| Compound | Symmetry | System | measured | Method | Computed band gap [eV] |
|---|---|---|---|---|---|
| trigonal BaRhAsO₆ | P312, no. 149 | - | - | hybrid DFT (HSE06) | 1.6 |
| orthorhombic CaBi₂S₄ | Cmcm, no. 63 | - | - | DFT-PBEsol | 1.0 |
| orthorhombic Ta₂O₅ | Pmmn, no. 59 | on the lattice of V2O5 | Ta2O5 (phase not stated): band gap = 4.0 eV (n-type) | rVV10 | 2.9 |
| triclinic ZnCd₅S₄Te₂ | P1, no. 1 | - | - | DFT-PBEsol | 0.5 |
| tetragonal Zr₈Pt₂AgAu | I4/mmm, no. 139 | -1.6% biaxial strain in the (100) plane | - | DFT-PBEsol | 0.0 |
| tetragonal YZn₆Sb | P4/mmm, no. 123 | on the lattice of YPd6Sb | - | optPBE-vdW | 0.0 |
| rhombohedral CdGaAsSe | R3m, no. 160 | - | - | MVS | 1.6 |
| rhombohedral B₂PSb | R3m, no. 160 | - | - | hybrid DFT (HSE06) | 0.9 |
| triclinic MgIn₂SeSTe₂ | P1, no. 1 | - | - | hybrid DFT (HSE06) | 1.9 |
| monoclinic BiInS₃ | P2₁/m, no. 11 | - | BiInS3 (Pnma): band gap = 1.3 eV (film, 500 nm, optical absorption) | DD-r2SCANH | 2.1 |
| rhombohedral PbBi₂SnO₆ | R3, no. 146 | - | - | HSEsol | 3.2 |
| monoclinic Zn₂CdHgS₃Se | Pm, no. 6 | +1.2% biaxial strain in the (001) plane | - | evGW0@r2SCAN | 1.6 |
| HfCuNi3Zn | R3m | - | - | HSE03+SOC | 0.0 |
| trigonal Hf₂SnS₂Se₄ | P3m1, no. 156 | -1.5% biaxial strain in the (0001) plane | - | r2SCAN+D3(BJ) | 0.5 |
| cubic ordered Mg₀.₂₅Cd₀.₇₅Te | P4̄3m, no. 215 | - | - | DFT (r2SCAN) | 1.6 |
| orthorhombic ordered Ge₀.₂₅Si₀.₇₅ | Cmcm, no. 63 | -0.75% biaxial strain in the (001) plane | - | r2SCAN0 | 1.8 |
| tetragonal TiPtPd | P4/nmm, no. 129 | - | - | WC | 0.0 |
| chalcopyrite CuGaTe2 | I-42d | - | band gap = 1.23 eV (chalcopyrite) | hybrid DFT (HSE06) | 1.3 |
| K | Im-3m | - | band gap = 0 eV (bcc, a metal, no gap) | HISS | 0.0 |
| tetragonal CsSrH₂F | P4/mmm, no. 123 | +2% biaxial strain in the (001) plane | - | hybrid DFT (HSE06) | 3.8 |
| rhombohedral CsRb₂InI₆ | R3, no. 146 | - | - | rev-vdW-DF2 | 1.7 |
| orthorhombic In₃AlP₂N₂ | Cmm2, no. 35 | - | - | rev-vdW-DF2 | 0.0 |
| tetragonal GaTaO₄ | I4₁md, no. 109 | - | GaTaO4 (P2/c): band gap = 4.61 eV (powder, diffuse reflectance) | r2SCAN+D3(BJ) | 2.9 |
| rhombohedral CdGa₄P₄Se | R3m, no. 160 | - | - | evGW@r2SCAN | 2.5 |
| PbAs2Te4 | R-3m | - | - | hybrid DFT (HSE06) | 0.8 |
| monoclinic KSbS₂ | C2/c, no. 15 | +1.5% uniaxial strain along [010], other dimensions held | unstrained KSbS2 (C2/c): band gap = 1.67 eV (polycrystal, 300 K, database entry flagged as not calculated) | hybrid DFT (HSE06) | 2.3 |
| hexagonal Mg₆Se₅S | P6̄2m, no. 189 | - | - | DD-PBE0 | 3.7 |
| trigonal NbW₃RuC₅ | P3m1, no. 156 | - | - | HISS | 0.0 |
| orthorhombic Bi₂WO₆ | Aea2, no. 41 | at 6 GPa | - | hybrid DFT (HSE06) | 2.9 |
| triclinic InSeH | P1, no. 1 | - | - | GW (G0W0@HSE06) | 2.7 |
| TiCo3Zn2 | P4/mmm | - | - | HSEsol | 0.0 |
| trigonal HfZr₂S₂Se₄ | P3m1, no. 156 | - | - | r2SCAN+D3(BJ) | 0.6 |